Calculated properties

r2SCAN+rVV10 predicts that ZrI₂ [P-1, #2] has a V/N of 34 A^3/atom. As measured, ZrI2 (P21/m) has a volume of 31.61 Å³/atom (diffraction).
r2SCAN meta-GGA predicts that Ga₃Al₂ [Fdd2, #43] has a V/N of 17 A^3/atom.
r2SCAN+rVV10 predicts that C₁₆H₂₈N₂NiO₈ [P-1, #2] has a V/N of 8 A^3/atom.
r2SCAN meta-GGA predicts that IrAgZn₂ [P4/mmm, #123] has a V/N of 14 A^3/atom.
r2SCAN meta-GGA gives La₂YAg [I4/mmm, #139] a V/N of 31 A^3/atom.
r2SCAN meta-GGA gives Pd₂Pt₃In [Fddd, #70] a V/N of 16 A^3/atom.
r2SCAN meta-GGA gives MgPt₈ [I4/mmm, #139] a V/N of 15 A^3/atom.
r2SCAN meta-GGA gives NiMnVS₄ [Imma, #74] a V/N of 17 A^3/atom.
r2SCAN+rVV10 predicts that CdAl₂Br₆Cl₂ [P-3, #147] has a V/N of 32 A^3/atom.
r2SCAN meta-GGA gives Fe₄BiAs₁₂ [Im-3, #204] a V/N of 17 A^3/atom.
r2SCAN meta-GGA gives Cu₂BS₃ [Cmc2₁, #36] a V/N of 15 A^3/atom.
r2SCAN meta-GGA gives La₂Au₄Ga₃Sb [P-4m2, #115] a V/N of 22 A^3/atom.
r2SCAN meta-GGA gives Ti₃TcRh₂ [P4/mmm, #123] a V/N of 15 A^3/atom.
r2SCAN meta-GGA gives Ca₄SnS₅ [I4/mmm, #139] a V/N of 23 A^3/atom.
r2SCAN+rVV10 gives K₄P₃ [Cmcm, #63] a V/N of 29 A^3/atom. Experiment gives it a volume of 29.86 Å³/atom (diffraction).
r2SCAN meta-GGA predicts that Sc₃ZrB₈ [P6/mmm, #191] has a V/N of 10 A^3/atom.